Compound; Symmetry; System; measured; Functional; Volume [Å3/atom]
CaI2; R-3m; -; -; rVV10; 40.1
AgIn2PSe2; I-4m2; -; -; DFT-PBEsol; 26.7
PdTe2; P-3m1; under uniaxial strain of -2.25% in the [0001] direction; unstrained PdTe2 (P-3m1): volume 23.90 Å³/atom (113 K, diffraction); TM; 23.8
RbKTl2Br2Cl2; P2/m; -; -; DFT-PBEsol; 34.6
wurtzite BP; P63mc; +1.6% uniaxial strain along [0001]; unstrained BP (F-43m): volume 11.68 Å³/atom (diffraction); DFT-r2SCAN; 11.8
Al3Zr; P4/mmm; -; Al3Zr (I4/mmm): volume 17.28 Å³/atom (diffraction); DFT-PBEsol; 17.7
MnRe3Ga4Si4; I4mm; -; -; DFT-r2SCAN; 13.3
NbSiSb; P4/nmm; -; -; MS1; 18.0